Calculated properties

| Compound | Space group | Case | Method | Remark | Result | observed |
|---|---|---|---|---|---|---|
| Mg2Y3 | P4/mmm | at 6 GPa | HSE12s | - | density of states within about 0.2 eV of the Fermi level 0.933 states/eV per atom | - |
| LiNaTa2Se6 | Amm2 | - | DFT-PBEsol | - | volume 32 Å³/atom | - |
| Al2TaN3O | Immm | - | MACE-MPA-0 (machine-learned potential) | - | volume 12 Å³/atom | - |
| Y2CoMnCSi2 | Cm | -3% uniaxial strain along [001] | DFT (r2SCAN) | - | volume 15 Å³/atom | - |
| PdAg2Sn4 | C2/m | - | hybrid DFT (HSE06) | - | density of states within about 0.2 eV of the Fermi level 0.303 states/eV per atom; shear modulus (Hill average) 24.06 GPa; Young's modulus (Hill average) 65.03 GPa; Poisson's ratio (Hill average) 0.351; longitudinal speed of sound in a polycrystal 3.526 km/s; transverse speed of sound in a polycrystal 1.688 km/s | - |
| Rh2Pt2Cu3 | C2/m | on the lattice of Co2Pt2Cu3 | hybrid DFT (HSE06) | - | density of states within about 0.2 eV of the Fermi level 0.587 states/eV per atom | - |
| Sc2IrCo | Fm-3m | - | optPBE-vdW | doubtful: it includes the strain energy of another functional's geometry | energy relative to the P4/mmm order with 67% unlike pairs -17.94 meV/atom | - |
| Ti2MnIr2PdAl2 | P-4m2 | +2.4% biaxial strain in the (001) plane | DFT (r2SCAN) | doubtful | energy relative to the unstrained cell 12.25 meV/atom | - |
| ZnMn2CrO6 | R3 | - | MACE-MPA-0 (machine-learned potential) | - | volume 10 Å³/atom | - |
| CoAu7 | I4/mmm | - | EAM (force field) | not the ground state | shear modulus (Hill average) 33.60 GPa; Young's modulus (Hill average) 94.68 GPa; elastic constant C11 199.6 GPa; elastic constant C12 162.8 GPa; elastic constant C13 160.5 GPa; elastic constant C33 195.6 GPa | - |
| MoPt2 | Immm | at 12 GPa | HSE12s | - | density of states within about 0.2 eV of the Fermi level 0.474 states/eV per atom; mean Fermi velocity 6.658 10⁵ m/s | - |
| BaZnCdGa2 | Imm2 | - | hybrid DFT (HSE06) | - | bulk modulus 45 GPa | - |
| InAl4P4As | Imm2 | - | DFT-PBEsol | doubtful | mean electron effective mass 0.37 m_e | - |
| Ni2CuSn | Fm-3m | - | revTPSS | - | density of states within about 0.2 eV of the Fermi level 0.540 states/eV per atom; mean Fermi velocity 6.224 10⁵ m/s | - |
| PbTi3O7 | P2_1/m | +3% uniaxial strain along [010] | hybrid DFT (HSE06) | - | calculated smallest direct gap 3.638 eV | - |
| Rb3SbTe4 | I-43m | - | hybrid DFT (HSE06) | - | formation energy -0.8 eV/atom | - |
| FeCo10Ni | Pmm2 | - | PET-OMat-S (machine-learned potential) | - | formation energy 0.0 eV/atom | - |
| LaCdPS | R-3m | +3.6% shear strain between [0001] and [1-100] | SOGGA | - | calculated smallest direct gap 0.837 eV | - |
| SrCd3Al2 | P6/mmm | on the lattice of SrAg3Al2 | DFT (r2SCAN) | - | bulk modulus 89 GPa | - |
| AgLi2IrH6 | P-3m1 | +1% biaxial strain in the (0001) plane | HSE06+BSE | - | binding energy of the lowest direct exciton 0.539 eV; energy of the lowest bright exciton 3.289 eV; refractive index at 589 nm with excitons 2.170 | - |
| PbGe3Te4 | Pm | - | r2SCANh | - | calculated band gap 1.1 eV | - |
| B19 WIr | Pmma | +1.2% uniaxial strain along [001] | r2SCAN+D3(BJ) | - | volume 15 Å³/atom | unstrained WIr (Pmma): volume = 14.78 Å³/atom (diffraction) |
| NOClF4 | I4cm | at 2 GPa | HSE06+D3 | - | lattice constant a 5.996 Å; lattice constant c 10.32 Å; density 2.531 g/cm³; mean distance to the nearest neighbour 1.574 Å; shortest distance from O to its first shell of neighbours 1.086 Å; longest distance from O to its first shell of neighbours 1.086 Å | - |
| TiAlTa2O8 | I-4 | - | hybrid DFT (HSE06) | doubtful: it includes the strain energy of another functional's geometry | formation energy -3.0 eV/atom | - |